First-principles data

compound  space group  system  measured  functional  remark  result
3C-gallium(III) phosphide  -  shear strain of +4.5% between the [110] and [001] directions  unstrained GaP (F-43m): highest zone-centre phonon = 364.2 cm⁻¹ (far-infrared ellipsometry)  PBEsol+D3(BJ)  without LO-TO splitting  highest-frequency Γ mode without LO–TO splitting 381 cm^-1
ScAlN₂  P4̄m2  -  -  DFT (PBEsol)  -  theoretical band-gap energy 2.1 eV
TaWCSi  R3m  biaxially strained by +1% in the (0001) plane  -  r2SCAN meta-GGA  -  density of states within about 0.2 eV of the Fermi energy 0.697 states/eV per atom; ⟨vF⟩ 4.288 10⁵ m/s
TaCo₂Al  P4/mmm  (110)-layered antiferromagnetic order  TaCo2Al (phase not stated): saturation moment per atom = 0.375 μB (at 4.2 or 5 K)  DFT (PBEsol)  -  magnetic moment 0.0 Bohr magnetons per atom
TiSnN₂  R3̄m  pressure: 7.5 GPa  -  r2SCAN meta-GGA  -  cell length a 3.061 angstrom; c-axis length 17.40 angstrom; mass density 6.863 g/cm3; mean nearest-neighbour (NN) spacing 2.194 angstrom; average Ti-site bond length (6 nearest neighbors) 2.086 angstrom
SnS (tin(II) sulfide)  P6₃/mmc  -  SnS (Pnma): formation enthalpy = -105 kJ/mol  r2SCAN meta-GGA  doubtful: it includes the strain energy of another functional's geometry  formation enthalpy -0.3 eV atom⁻¹
Sr₂MnTeO₆  I4/m  -  -  PW91+U  not the ground state  magnetic moment 0.5 Bohr magnetons per atom
LaI₃ (lanthanum triiodide)  P6₃/m  -  -  PET-OMat-S (machine-learned potential)  -  mean atomic volume 41 A^3/atom